Calculations on wurtzite InSb (ε_[0001] = +2.4%, uniaxial) with HSE06 hybrid DFT (remark: doubtful: the k-mesh, or the interpolation on it, may be too coarse) yield a volume of 35.4 Å³ per atom. In the lab, unstrained InSb (F-43m) shows a volume of 33.85 Å³/atom (diffraction).
With DFT (PBEsol), we obtain for Mn4GaSi3 (R3) a net moment of 0.59 μB per atom.
With r2SCAN meta-GGA, we obtain for Mg4SnSiO8 (P3m1) a mean electron mass of 0.45 electron masses.
Calculations on Co<sub>7</sub>Fe (Fm-3m, no. 225) with r2SCAN meta-GGA yield a net moment of 1.92 μB per atom.
With r2SCAN meta-GGA, we obtain for Pd<sub>7</sub>NiB<sub>4</sub> (Cm, no. 8) (ε_[001] = -0.8%, uniaxial) a lattice constant a of 9.359 Å, a lattice constant b of 6.276 Å, a lattice constant c of 6.775 Å, a density of 9.497 g/cm³, a mean distance to the nearest neighbour of 2.062 Å and a shortest distance from Ni to its first shell of neighbours of 1.983 Å.
With r2SCAN meta-GGA, we obtain for Sn<sub>3</sub>HgTeSe<sub>3</sub> (Amm2, no. 38) (same cell size and shape as PbSn<sub>3</sub>TeSe<sub>3</sub>) a density of states within about 0.2 eV of the Fermi level of 0.333 states/eV per atom.
With HSE06 hybrid DFT, we obtain for C<sub>4</sub>H<sub>12</sub>F<sub>4</sub>O<sub>2</sub>Se<sub>2</sub>Pb<sub>2</sub> (P-1, no. 2) (at p = 4.5 GPa) a calculated smallest direct gap of 5.176 eV and a hole mass (harmonic mean over directions) of 3.422 m_e.
Calculations on Cu<sub>3</sub>MoTe<sub>4</sub> (P-43m, no. 215) with HSE06 hybrid DFT (remark: doubtful: a missing or small moment may come from starting with too little spin, or none) yield a density of states within about 0.2 eV of the Fermi level of 0.621 states/eV per atom.